Calculated properties

GGA-PBEsol run on Y2CeH9 in P-3m1, neutral Va_{H} (next to 1 Ce, 10 H and 3 Y), 36-atom supercell finished: average nearest-neighbor outward relaxation at the defect site = -0.171 Å, largest host-atom relaxation distance = 0.818 Å
GGA-PBEsol run on Mg4SnGeO4Se4 in Cm finished: heat of formation = -1.45 eV/atom
vdW-DF2 run on Mg5ZnO6 in C2/m, P_{O} (next to 4 Mg and 2 Zn), sublattice concentration 1/12 (remark: doubtful: it includes the strain energy of another functional's geometry) finished: ΔE_sub = 8.27 eV
MACE-MPA-0 (machine-learned potential) run on CoTc3 in Pm-3m finished: shear modulus (VRH average) = 128.9 GPa, Hill-averaged Young's modulus = 338.9 GPa, ω_max(Γ) of the simulation cell = 182.3 cm-1, ΔE_mix vs. Fm-3m Tc and Fm-3m Co = -33.22 meV/atom, Hill-averaged Poisson ratio = 0.314, polycrystalline P-wave velocity = 6.622 km/s
GGA-PBEsol run on Co3Au in Pm-3m finished: volume per atom = 12.1 Å³/atom
RPBE run on rock salt NaF, (001)-oriented surface, 11.4 Å thick layer finished: VBM depth below vacuum = 6.46 eV
revTPSS run on ordered Sn0.5Ge0.5O2 in I-4m2, Bi_{Sn}, sublattice concentration 1/5 (remark: doubtful: the moment doesn't fit the electron count, so bands are partly filled on this k-mesh) finished: net spin magnetisation per cell = 0.594 μ_B, largest atomic spin magnetic moment = 0.101 μ_B
PET-OMat-S (machine-learned potential) run on GeSi4C in P3m1, (11-20)-oriented surface, 5.4 Å thick layer finished: γ_surf = 0.74 J m⁻²
HSE06@PBE run on monoclinic GaAlO3 in C2/m, (001)-oriented surface, 11.1 Å thick layer finished: calculated smallest direct gap = 3.685 eV [experimental value: GaAlO3 (alloy, R-3c): band gap = 6.45 eV (film, XPS energy-loss onset)]
GGA-PBE run on ordered In0.25Al0.75 in Pmmm finished: a-axis length = 2.999 Å, b = 3.898 Å, c-axis lattice parameter = 6.707 Å, mass density = 4.145 g/cm³, average nearest-neighbour interatomic distance = 2.882 Å, shortest interatomic distance = 2.842 Å
LDA run on Pd in Fm-3m, (110) surface, 21.9 Å film finished: near-Fermi-level density of states (DOS, window half-width ≈ 0.2 eV) = 2.161 states/eV per atom
GGA-PBEsol run on PaSO in F-43m, (110) surface, 8.4 Å film finished: near-Fermi-level density of states (DOS, window half-width ≈ 0.2 eV) = 1.967 states/eV per atom
GGA-PBEsol run on HfMoAs4 in Cm, (010)-oriented surface, 6.7 Å thick layer finished: average nearest-neighbour interatomic distance = 2.535 Å, slab thickness between the outermost nuclei = 5.276 Å, shortest interatomic distance = 2.446 Å
GGA-PBE run on Pb3C2Ge in P3m1 finished: near-Fermi-level density of states (DOS, window half-width ≈ 0.2 eV) = 0.231 states/eV per atom
LDA run on ordered AlP0.5Sb0.5 in P-4m2, neutral Al_{Sb}, pure-element reservoirs, 32-atom supercell (remark: doubtful: it includes the strain energy of another functional's geometry) finished: formation energy = 2.57 eV
r²SCAN run on beta-Co, (111)-oriented surface, 10.0 Å thick layer (remark: doubtful) finished: work function φ = 5.22 eV [experimental value: Co (fcc, Fm-3m): work function = 5 eV]
GGA-PBEsol run on ZnSnSi2O7 in C2, Sb substituting for Si, 1 in 6 finished: a-axis length = 6.647 Å, b = 8.312 Å, c-axis lattice parameter = 4.823 Å, average bond length at the dopant site (4 nearest neighbors) = 1.996 Å, atomic volume change ΔΩ/Ω_0 = 3.683 %
GGA-PBEsol run on SnSi3CGe3 in Cm finished: lowest zone-center optical phonon frequency (negative if imaginary) = 86.85 cm-1
revPBE run on FeIr3 in Pm-3m, (111)-oriented surface, 4.3 Å thick layer (remark: doubtful: it includes the strain energy of another functional's geometry) finished: γ_surf = 2.14 J m⁻²
GGA-PBEsol run on TaVN2 in P-6m2, (11-20) surface, 4.3 Å film finished: γ_surf = 3.35 J m⁻²
GGA-PBEsol run on Li3Ga2AlO6 in C2/m, (010)-oriented surface, 8.6 Å thick layer finished: γ_surf = 1.71 J m⁻²
HSE06@PBE run on Cd2HgSTe2 in Imm2 finished: calculated smallest direct gap = 0.787 eV
r²SCAN run on InGa5P6 in Cm, (010) surface, 11.7 Å film finished: calculated E_gap = 1.30 eV
PBE+D3(BJ) run on BiSbSeTe2 in C2/m, two-dimensional (2D) nanosheet, 2L finished: average nearest-neighbour interatomic distance = 2.999 Å, z_max − z_min of the atomic positions = 17.11 Å, average interlayer spacing = 9.913 Å